Computed values

crystal  space group  system  expt.  method  remark  volume [Å³ per atom]
α-NaFeO2-type BiKS2  -  -  volume 27.18 Å³/atom (293 K, diffraction)  PET-MAD-S 1.6 (machine-learned potential)  -  27
MoRu  R-3m, No. 166  -  -  LDA  -  14
NiSi2  Fm-3m, No. 225  at 6 GPa  NiSi2 (Fm-3m) at ambient pressure: volume 13.17 Å³/atom (diffraction)  PET-OMAD-S (machine-learned potential)  -  13
rock-salt SbSc  -  -  volume 25.05 Å³/atom (diffraction)  MS2  -  25
zinc-blende CdSe  -  (001) in-plane biaxial strain of +1.6%  unstrained CdSe (P63mc): volume 28.05 Å³/atom (diffraction)  Stillinger-Weber (force field)  -  28
Na  Im-3m  -  volume 37.98 Å³/atom (78 K, diffraction)  PBEsol  doubtful  36
Ag2PtCl6  Fm-3m  -  -  WC  -  22
BGaP2  R3m, No. 160  -  -  PBEsol  -  16
N2SiZn  R3m, No. 160  -  -  PBEsol  -  10
Al2GaN3  I4/mmm, No. 139  -  -  CHGNet 0.3.0 (machine-learned potential)  -  9
B1 HLi  -  at 20 GPa  HLi (Fm-3m) at ambient pressure: volume 8.16 Å³/atom (diffraction)  LDA  -  6
N2Sr2Zn  I4/mmm, No. 139  (001) in-plane biaxial strain of +0.75%  unstrained N2Sr2Zn (I4/mmm): volume 19.24 Å³/atom (diffraction)  PBEsol  -  19
AlO4P  I-4, No. 82  at 8 GPa  AlO4P (P3221) at ambient pressure: volume 12.88 Å³/atom (298 K, diffraction)  PBEsol  -  12
wurtzite CSi  -  (11-20) in-plane biaxial strain of +0.8%  unstrained CSi (P63mc): volume 10.34 Å³/atom (diffraction)  MACE-MPA-0 (machine-learned potential)  -  11
KYS2  R-3m  -  volume 25.54 Å³/atom (293 K, diffraction)  r2SCAN  -  26
SbScZn  F-43m, No. 216  -  -  PET-OMat-S (machine-learned potential)  -  23